Q: What does PBEsol give for β-Sn (#141) (+2% equibiaxial strain in (001), other strain components zero) (remark: without LO-TO splitting)?
A: The highest zone-center phonon is 117 cm⁻¹.
When unstrained Sn (beta-Sn, body-centred tetragonal, I41/amd) is measured, the highest zone-centre phonon is 125.1 cm⁻¹ (300 K, Raman scattering).

Task: estimate the LDA result for Nb2Si2CGe3 (#35).
Answer: density 6.083 g/cm³, mean distance to the nearest neighbour 2.223 Å, lattice constant a 7.478 Å, lattice constant b 14.67 Å, lattice constant c 4.695 Å and mean distance from the Nb site to its first shell of neighbours 2.348 Å

Task: estimate the MACE-MPA-0 (machine-learned potential) result for Hf2Ta3N5 (#166).
Answer: elastic constant C44 126.5 GPa, Poisson's ratio (Hill average) 0.390, longitudinal speed of sound in a polycrystal 5.396 km/s, transverse speed of sound in a polycrystal 2.290 km/s and elastic Debye temperature 344.6 K

Q: What does GFN1-xTB (tight binding) give for GeSi8C (#44) (strained +2.25% in shear between [010] and [100])?
A: The calculated smallest direct gap is 0.146 eV.

Q: What does EAM (force field) give for PtAu7 (Fm-3m)?
A: The lowest optical phonon at the zone centre (negative if imaginary) is 46.36 cm⁻¹.

Task: estimate the RPBE result for a two-dimensional structure of HfTe2.
Answer: calculated band gap 0.0 eV

Q: What does MACE-MPA-0+D3(BJ) (machine-learned potential) give for InS (#194) (lattice parameters set to InSe values)?
A: The shear modulus (Hill average) is 10.36 GPa, the Young's modulus (Hill average) is 22.69 GPa, the elastic constant C11 is 58.42 GPa, the elastic constant C12 is 13.48 GPa, the elastic constant C13 is -3.42 GPa and the elastic constant C33 is 5.14 GPa.

Q: What does PBE+D3(BJ) give for VSn4S9Se (#156) (-2.4% (0001) biaxial strain)?
A: The volume is 21 Å³ per atom.

Task: estimate the r2SCAN result for Li2HCl (#166).
Answer: static dielectric constant 21

Task: estimate the r2SCAN result for a two-dimensional structure of ScGeBiSe4.
Answer: electron effective mass 0.37 electron masses

Q: What does PBE give for alpha-Ge3N4 (remark: without LO-TO splitting)?
A: The highest zone-center phonon is 851 cm⁻¹.
When Ge3N4 (Fd-3m) is measured, the highest zone-centre phonon is 854 cm⁻¹ (polycrystal, Raman).

Task: estimate the WC result for cubic BaTiO3 (#221) (-2% (111) biaxial strain).
Answer: calculated smallest direct gap 1.762 eV
Experiment gives unstrained BaTiO3 (Pm-3m) a band gap of 3.41 eV (thermal gap from high-temperature equilibrium conductivity (above 600 C), conductivity minimum vs PO2).

Q: What does LDA give for MgScGaO4 (R3m)?
A: The electron effective mass is 0.41 electron masses.

Q: What does PET-OMat-S+D3(BJ) (machine-learned potential) give for WMoS2Te2 (#187)?
A: The bulk modulus is 60 GPa.

Q: What does LDA give for FeCo2Ni (#123) (-2% uniaxial strain parallel to [100])?
A: The largest spin moment on one atom is 2.397 μB, the energy relative to the unstrained cell is 2.136 meV/atom and the uniaxial stress, positive in tension is -3.472 GPa.

Q: What does SevenNet-0 (machine-learned potential) give for wurtzite GaAs (#186) (-2.4% uniaxial deformation along [1-100], cell otherwise fixed)?
A: The lowest optical phonon at the zone centre (negative if imaginary) is 64.56 cm⁻¹.

Task: estimate the PBE result for PbVO2Se (P4/mmm) (on the lattice of PbZrO2Se).
Answer: mean distance to the nearest neighbour 2.397 Å and mean distance from the V site to its 4 nearest neighbours 2.088 Å

Q: What does PBEsol give for RuCo3Si4 (R3) (+3.6% shear strain between [1-100] and [0001])?
A: The density of states within about 0.2 eV of the Fermi level is 0.601 states/eV per atom, the spin polarisation near the Fermi level is -34.40 %, the largest spin moment on one atom is 0.246 μB, the energy relative to the unstrained cell is 5.020 meV/atom and the shear stress is 3.994 GPa.

Task: estimate the PBE+D3(BJ) result for 2H-SnS2 (-0.5% uniaxial strain parallel to [1-100]).
Answer: lowest optical phonon at the zone centre (negative if imaginary) 198.8 cm⁻¹

Task: estimate the PBE result for ZnCuSi (#189) (lattice parameters set to ScCuSi values).
Answer: density of states within about 0.2 eV of the Fermi level 0.414 states/eV per atom

Q: What does PET-MAD-S 1.6+D3(BJ) (machine-learned potential) give for In4TeSeS2 (#156)?
A: The lowest optical phonon at the zone centre (negative if imaginary) is 19.07 cm⁻¹.

Q: What does PBEsol give for Mn2FeNi (#99) (+3% uniaxial strain parallel to [100]) (remark: doubtful)?
A: The magnetic moment is 0.6 μB per atom.

Q: What does PBE give for Zr2VRu3Si3 (#38)?
A: The lattice constant a is 3.664 Å, the lattice constant b is 11.22 Å, the lattice constant c is 6.680 Å, the density is 7.510 g/cm³, the mean distance to the nearest neighbour is 2.529 Å and the shortest distance from V to its first shell of neighbours is 2.579 Å.

Task: estimate the r2SCAN result for HfZr3O8 (#121) (P = 12 GPa) (remark: without LO-TO splitting).
Answer: highest zone-center phonon 731 cm⁻¹

Q: What does RPBE give for Sr2TiSnO6 (P4mm) (+0.75% biaxial strain in the (001) plane)?
A: The calculated band gap is 3.1 eV.

Q: What does r2SCAN give for TaVO5 (#11) (P = 3 GPa)?
A: The longest distance from V to its first shell of neighbours is 1.984 Å and the change in volume is -1.740 %.

Task: estimate the RPBE result for ScAlN2 (#156).
Answer: calculated band gap 3.1 eV

Q: What does PBEsol give for CuC6 (#191)?
A: The volume is 9 Å³ per atom.

Task: estimate the PBE result for TlMnF3 (Pm-3m) (remark: not the ground state).
Answer: volume 16 Å³ per atom

Task: estimate the r2SCAN result for alpha-Li3N (+1% equibiaxial strain in (0001), other strain components zero).
Answer: hole mass (harmonic mean over directions) 1.367 m_e, energy relative to the unstrained cell 0.597 meV/atom and mean in-plane stress, positive in tension 1.735 GPa

Task: estimate the PBE result for TaMoSe3Te (P3m1).
Answer: density of states within about 0.2 eV of the Fermi level 0.584 states/eV per atom

Q: What does PBE+U give for TlMnBO3 (#194)?
A: The volume is 13 Å³ per atom.